Calculated properties

## simple cubic Ge (Pm-3m)
GFN1-xTB (tight binding) results
cell volume per atom: 19.9 A^3/atom
experiment: Ge (Fd-3m): volume = 22.63 Å³/atom (298 K, diffraction)

## ZnSnF6 (zinc hexafluorostannate) (Pm, monoclinic)
PBE+D3(BJ) results
electron effective mass: 0.47 m0

## Li2GeTeO6 (R3, rhombohedral), biaxially strained by -1.5% in the (11-20) plane
DFT-PBE results
cell volume per atom: 9.6 A^3/atom

## Al4B2N3Sb3 (P3m1, trigonal)
revTPSS results
mean density of states in a window of roughly ±0.4 eV centred on EF: 0.234 states/eV per atom

## ordered Ba0.5Ca0.5TiO3 (I-42m, tetragonal)
DFT-PBEsol results
remark: without LO-TO splitting
highest optical phonon frequency at Γ: 784 cm^-1

## Cu2ScN2I (I-4m2, tetragonal)
BLYP results
formation energy per atom: -0.40 eV per atom

## NbO2 (niobium dioxide) (Pa-3, cubic)
DFT-PBEsol results
cell volume per atom: 10.6 A^3/atom
experiment: NbO2 (I41/a): volume = 11.59 Å³/atom (diffraction)

## ordered Hf0.5Zr0.5O2 (R-3m, rhombohedral), at 4.5 gigapascals
HSE06@PBE results
theoretical direct gap Eg,dir: 5.610 eV